{"compound": "BaScCu₄", "space_group": "P6/mmm, No. 191", "method": "DFT (PBE)", "atomic volume [Å³ per atom]": 20.5}
{"compound": "TlZnAsS3", "space_group": "Cmce", "method": "r²SCAN+rVV10", "magnetic moment [μB/atom]": 0.00}
{"compound": "MgNi₃B (1 1 1) surface", "space_group": "Pm-3m, No. 221", "system": "treated as non-magnetic", "method": "r2SCAN meta-GGA", "surface energy [J m-2]": 1.93}
{"compound": "B-substituted siliceous ferrierite containing 0 Ge and charge-balanced by Cu", "method": "Our DFT code (PBE-D3)", "Eb(CO) [kJ/mol]": 171, "Eb(N₂) [kJ/mol]": 90.7, "Eb(CO₂) [kJ/mol]": 41.3, "maximum diameter of a sphere that can diffuse through [Å]": 3.3}
{"compound": "BaOsO₅ (1 1 1) surface", "space_group": "P4, No. 75", "method": "r²SCAN+rVV10", "remark": "perhaps lowered by a distortion", "surface energy [J m-2]": 0.32}
{"compound": "2H-WSe2", "space_group": "P63/mmc", "method": "r²SCAN+rVV10", "atomic volume [Å³ per atom]": 20.7, "experimental value": "volume = 20.15 Å³/atom (diffraction)"}
{"compound": "glaserite-type Cs₃NaMo₂O₈", "method": "r2SCAN meta-GGA", "formation energy from the elements [eV per atom]": -2.27, "experimental value": "formation enthalpy = -2.22 eV/atom (glaserite type, powder, 298.15 K, solution calorimetry in 2 M HNO3)"}
{"compound": "BaIrP (1 0 0) surface", "space_group": "P2₁3, No. 198", "method": "r²SCAN+rVV10", "surface energy [J m-2]": 1.24}
{"compound": "LiMgPtIn", "space_group": "F-43m", "system": "(111) surface", "method": "r²SCAN+rVV10", "surface energy [J m-2]": 1.11}
{"compound": "sodium-doped SnSe with a dopant concentration of 10^19.6 cm⁻³, grown at 550 °C with anion share 1 and a hydrogen partial pressure of 10^0 bar", "method": "VASP (PBEsol)", "log10 of the hole concentration in cm⁻³": 20.24, "log10(compensating charge concentration [cm^-3])": 14.71, "log10 of the solid solubility limit in atoms/cm³": 20.70, "supersaturation Δμ [eV]": -0.339}
{"compound": "InAs with 47% GaAs, doped with 10^16.1 cm⁻³ C, grown at 500 °C with anion share 0.5 and 10^−1 bar of hydrogen, annealed at 400 °C", "method": "VASP (PBEsol)", "remark": "an upper limit", "log10 of the solid solubility limit in atoms/cm³": 10.00}
{"compound": "GaP (dopant: Be, doping density: 10^18.8/cm³, growth: 900 °C at anion share 0)", "method": "VASP (PBEsol)", "log10 of the hole concentration in cm⁻³": 18.80, "acceptor ionization energy EA [eV]": 0.0392, "log10 of the solid solubility limit in atoms/cm³": 19.99, "supersaturation Δμ [eV]": -0.555}
{"compound": "gold", "space_group": "P6₃/mmc, No. 194", "method": "r2SCAN meta-GGA", "formation energy from the elements [eV per atom]": 0.00}
{"compound": "Ta solute in Cu under −0.3 GPa at T = 580 °C", "method": "DFT (PBEsol)", "remark": "positive pressure is hydrostatic tension", "solute–vacancy binding energy [eV]": 0.0480, "Ω_rel of the solute [Å³]": 7.84, "attempt frequency [THz]": 3.53}
{"compound": "ZrRhGa", "space_group": "Pnma, No. 62", "method": "DFT (PBEsol)", "atomic volume [Å³ per atom]": 16.6}
{"compound": "LiReAl", "space_group": "P4/nmm", "method": "r2SCAN meta-GGA", "formation energy from the elements [eV per atom]": -0.19}
{"compound": "ThPb3", "space_group": "Pm-3m", "method": "DFT (PBE)", "formation energy from the elements [eV per atom]": -0.23}
{"compound": "Au₂WTe₄", "space_group": "I-42m, No. 121", "method": "r²SCAN+rVV10", "magnetic moment [μB/atom]": 0.00}
{"compound": "BaCu₂MnO₆", "space_group": "R-3, No. 148", "method": "r²SCAN+U", "theoretical density [g/cm^3]": 5.07, "ΔE vs. competing phases [meV/atom]": 22}
{"compound": "Al₂Ga₃₄N₃₆ with the Mg–P pair defect", "method": "VASP (PBE)", "trap level above the valence band edge [eV]": 0.6151, "DLTS peak position [K]": 306, "luminescence energy E_lum [eV]": 2.60, "coefficient of radiative electron capture [10⁻¹³ cm³/s]": 1.23}
{"compound": "ZrGe₂N₄", "space_group": "P-3m1, No. 164", "method": "r²SCAN+rVV10", "computed energy gap [eV]": 1.58}
{"compound": "singly negative NV centre with back-site tin in zinc-blende SiC", "method": "Our DFT code (PBE, 216 sites)", "ZFS parameter D [MHz]": 961.6, "rhombic fine-structure parameter E [MHz]": 52.4, "a_iso(¹³C) at C1 [MHz]": 75.3}
{"compound": "LaIr (3 1 1) surface", "space_group": "Fm-3m, No. 225", "system": "another termination", "method": "DFT (PBE)", "remark": "perhaps lowered by a distortion", "surface energy [J m-2]": 0.52}
{"compound": "PdBi₂ (1 1 1) surface", "space_group": "Fm-3m, No. 225", "method": "r²SCAN+rVV10", "surface energy [J m-2]": 0.70}
{"compound": "lithium aluminum selenide", "space_group": "Pna2₁, No. 33", "method": "r2SCAN meta-GGA", "formation energy from the elements [eV per atom]": -1.26}
{"compound": "Ac2BiI2", "space_group": "R-3m", "method": "r²SCAN+rVV10", "theoretical density [g/cm^3]": 6.98, "cohesive energy per atom [eV per atom]": 4.11, "electronic density of states at the Fermi level N(EF) [per eV per atom]": 0.35}
{"compound": "Si: silicon with 5 H added, structure 84d7ce", "method": "Our DFT code (PBEsol)", "ΔE vs. initial structure [eV]": -0.92}
{"compound": "ThCu2P2", "space_group": "P-3m1", "method": "r2SCAN meta-GGA", "theoretical density [g/cm^3]": 7.75, "ΔE vs. competing phases [meV/atom]": 26, "cohesive energy per atom [eV per atom]": 4.98}
{"compound": "ε-Fe2N-type ditungsten carbide (21-31) surface", "method": "r2SCAN meta-GGA", "surface energy [J m-2]": 2.96}
{"compound": "Ba₁₁Te₉Cl₄", "space_group": "R-3m, No. 166", "method": "r²SCAN+rVV10", "theoretical density [g/cm^3]": 4.78, "ΔE vs. competing phases [meV/atom]": 8, "cohesive energy per atom [eV per atom]": 4.49}
{"compound": "NiInSn", "space_group": "R-3m, No. 166", "method": "r2SCAN meta-GGA", "formation energy from the elements [eV per atom]": -0.19}
{"compound": "K2PtS2", "space_group": "Immm", "method": "r²SCAN+rVV10", "theoretical density [g/cm^3]": 4.75, "cohesive energy per atom [eV per atom]": 3.93}